| formula | symmetry | system | theory | remark | result | expt. |
|---|---|---|---|---|---|---|
| BaSr2Ti3O9 | P-3m1 | - | HSE06 | - | calculated band gap Eg 3.24 eV | - |
| Cr3P | I-42m | - | PET-OMat-S (machine-learned potential) | - | mean atomic volume 11.5 Å³ per atom | - |
| wurtzite AlAs | P63mc | - | PET-OMAD-S (machine-learned potential) | - | bulk modulus K 70 GPa | AlAs (zincblende, F-43m): bulk modulus 77 GPa |
| wurtzite AlP | P63mc | - | HSE06@PBE | - | calculated band gap Eg 2.68 eV | AlP (phase not stated): band gap 2.45 eV (approximate) |
| Bi2Te2Se | - | sheet, +2% biaxial strain in its plane | PET-OMat-S+D3(BJ) (machine-learned potential) | - | strain energy 5.391 meV/atom; average in-plane stress (tensile positive) 1.317 N/m | - |
| ordered W0.5Mo0.5S3 | Pmma | - | r²SCAN | - | mean density of states in a window of roughly ±0.4 eV centred on EF 0.238 states/eV per atom | - |
| ordered Mg0.5Zn0.5Al2O4 | Cm | ε_biax = +1.5% in the (001) plane, all other strains zero | r²SCAN | doubtful | mh* (harmonic average over directions) 5.372 m_e; strain energy 5.633 meV/atom | - |
| MnP-type FeAs | Pnma | +2.4% biaxial strain in the (010) plane | WC | doubtful | mean density of states in a window of roughly ±0.2 eV centred on EF 0.269 states/eV per atom | - |
| ordered Ge0.5Si0.5O2 | Cmmm | under uniaxial strain of -0.8% in the [100] direction | PBE+D3 | - | mean atomic volume 8.8 Å³ per atom | - |
| TiAgAl2 | P4/mmm | - | GGA-PBE | - | mean density of states in a window of roughly ±0.2 eV centred on EF 0.496 states/eV per atom; average electron speed at the Fermi level 4.473 10⁵ m/s; Voigt–Reuss–Hill shear modulus 59.03 GPa; VRH-averaged elastic modulus E 149.9 GPa; elastic constant C11 174.8 GPa; elastic constant C12 71.25 GPa | - |
| TiGe3O8 | Immm | - | GGA-PBEsol | without LO-TO splitting | highest optical phonon frequency at Γ 823 cm^-1 | - |
| RuCoAl2 | Fm-3m | - | GGA-PBEsol | doubtful: it includes the strain energy of another functional's geometry | formation energy per atom -0.62 eV/atom | - |
| Lu2O3 | Ia-3 | - | GGA-PBEsol | - | softest optical mode frequency at q = 0 (negative if unstable) 80.18 cm^-1 | - |
| ScVNb2O8 | C222 | on the lattice of ScAlNb2O8 | GGA-PBEsol | - | mean density of states in a window of roughly ±0.4 eV centred on EF 0.372 states/eV per atom; spin polarization P close to the Fermi level 84.24 %; largest local spin magnetic moment μ_spin 1.424 μB | - |
| cubic perovskite PbSnO3 | Pm-3m | - | PW91 | - | calculated band gap Eg 1.18 eV | PbSnO3 (Fd-3m): band gap 2.8 eV (powder, UV-vis diffuse reflectance) |
| cubic SrZrO3 | Pm-3m | - | GGA-PBEsol | - | calculated band gap Eg 3.31 eV | - |
| La2AlTaO7 | Cmmm | - | r²SCAN | - | average electron effective mass 0.33 m_e | - |
| corundum V2O3 | R-3c | - | GGA-PBE | - | total magnetic moment per atom 0.44 μ_B/atom | - |
| SbNbO4 | P-6m2 | - | GGA-PBE | doubtful: it includes the strain energy of another functional's geometry | formation energy per atom -1.18 eV/atom | - |
| Pb4MgSe3Te2 | R3m | - | HSE06 | - | calculated band gap Eg 0.88 eV | - |
| RuCoSi2 | P2_1 | -4.5% biaxial strain parallel to (001) | vdW-DF-cx | - | mean density of states in a window of roughly ±0.2 eV centred on EF 0.678 states/eV per atom | - |
| ordered Si0.5Ge0.5 | I-4m2 | - | GGA-PBEsol | - | mean density of states in a window of roughly ±0.2 eV centred on EF 0.360 states/eV per atom | - |
| Al3NO3 | R-3m | +2% uniaxial strain along [0001] | GGA-PBEsol | - | a-axis lattice constant 5.611 angstrom; unit-cell parameter c 14.28 angstrom; mass per unit volume 3.658 g cm⁻³; average distance from each atom to its closest neighbor 1.864 angstrom; shortest Al–neighbor distance in the first coordination shell 1.842 angstrom; largest Al–ligand distance in the first coordination shell 1.986 angstrom | unstrained Al3NO3 (cubic, Fd-3m): density 3.78 g/cm³ (calculated from lattice parameter) |
| Zn2SnSiO6 | R3 | +2.4% biaxial strain in the (0001) plane | GGA-PBEsol | - | mean atomic volume 10.5 Å³ per atom | - |